First-principles data

Calculations on AuSb4P5 in P1 with r²SCAN+rVV10 yield an average volume per atom of 24.6 Å³ per atom. With r2SCAN, we obtain for monoclinic In2AlO4 in P2/m an average volume per atom of 12.3 Å³ per atom. Calculations on monoclinic TaNbGe2As6 in C2/m with r²SCAN+rVV10 yield an average volume per atom of 20.1 Å³ per atom. Calculations on trigonal MgSi5 in P3 with r2SCAN yield an average volume per atom of 20.5 Å³ per atom. Calculations on schafarzikite (FeSb2O4) with r²SCAN+U+rVV10 yield an average volume per atom of 15.6 Å³ per atom. When it is measured, the volume is 15.58 Å³/atom (diffraction). Calculations on Sr2Cu2IrO5 in I4/mmm with r2SCAN yield an average volume per atom of 12.9 Å³ per atom. With r2SCAN, we obtain for Ba3Fe2Sc2Ge2O5 in I4/mmm an average volume per atom of 17.8 Å³ per atom. Calculations on YAl3Se6 in R-3m with r²SCAN+rVV10 yield an average volume per atom of 23.7 Å³ per atom.